First-principles data

DyNiGa3 [Cmcm] was studied in DFT (PBE), where its formation energy equals -0.57 eV/atom.

Se [P3_121] ((0001) plane strained biaxially by +1.5%) was studied in PBE+D3(BJ) (remark: doubtful), where its static dielectric constant equals 22.4. Measurements on unstrained Se (hexagonal (grey, metallic), P3121) find a static permittivity of 8.5 (at 3.3 cm wavelength).

Within MS2, CaMg2Sb2 [P-3m1] ((0001) plane strained biaxially by -0.75%) is found to have a volume of 28.1 Å³/atom. In the lab, unstrained CaMg2Sb2 (P-3m1) shows a volume of 28.51 Å³/atom (diffraction).

Ti2S3Se [P3m1] ((0001) plane strained biaxially by -0.8%) was studied in PBE+D3(BJ), where its lattice constant a equals 3.358 Å, its lattice constant c equals 11.64 Å, its density equals 3.956 g/cm³, its mean distance to the nearest neighbour equals 2.424 Å, its shortest distance from S to its first shell of neighbours equals 2.385 Å and its longest distance from S to its first shell of neighbours equals 2.414 Å.